Formula, Symmetry, System, Functional, Remark, Result, lab value
triclinic BiTe₂Br₄, #2, "Sb incorporated on the Te sublattice (Sb_Te) (site 2 of 2), 1 in 8", r2SCAN+D3(BJ), -, lattice constant a 7.257 Å; unit cell dimension b 7.787 Å; c-axis length 9.268 Å; per-atom volume change ΔV/V0 1.404 %, -
cubic Mn₂CoAl, #216, -, r2SCAN, "doubtful: the run may have ended in a false, metastable or unconverged electronic or spin state", lattice constant a 5.906 Å, "a = 5.839 Å (polycrystal, powder XRD)"
trigonal HgMg₂S₂Te, #156, -, HSE06, -, lattice constant a 4.223 Å; c-axis length 10.39 Å; theoretical density 4.561 g/cm3; average nearest-neighbor distance 2.546 Å; average bond length from S to its 4 closest atoms 2.518 Å, -
tetragonal ordered BaSe₀.₅Te₀.₅, #123, -, HSE06, -, lattice constant a 4.847 Å; c-axis length 6.858 Å; theoretical density 4.960 g/cm3; average nearest-neighbor distance 3.427 Å; shortest nearest-neighbor distance 3.427 Å, -
cubic Cs₂MoBr₆, #225, "S incorporated on the Br sublattice (S_Br), 1 in 24", r2SCAN, -, lattice constant a 10.83 Å; average distance from the dopant site to its nearest neighbor 2.116 Å; per-atom volume change ΔV/V0 0.360 %, -
tetragonal ordered Zr₀.₅Ti₀.₅N, #99, "C incorporated on the N sublattice (C_N) (site 3 of 6), 1 in 24", r2SCAN, -, lattice constant a 3.145 Å; c-axis length 13.30 Å; mean dopant-site bond length (CN = 6) 2.241 Å; per-atom volume change ΔV/V0 0.325 %, -
trigonal CaPdSeO₆, #149, -, HSE06, -, lattice constant a 4.968 Å; c-axis length 5.049 Å; theoretical density 4.947 g/cm3; average nearest-neighbor distance 1.875 Å; shortest nearest-neighbor distance 1.791 Å, -
tetragonal Hf₂Si (dihafnium silicide), #140, "Zr incorporated on the Hf sublattice (Zr_Hf), 1 in 16", r2SCAN, -, lattice constant a 6.563 Å; c-axis length 5.178 Å; mean dopant-site bond length (CN = 15) 3.174 Å; per-atom volume change ΔV/V0 0.303 %, -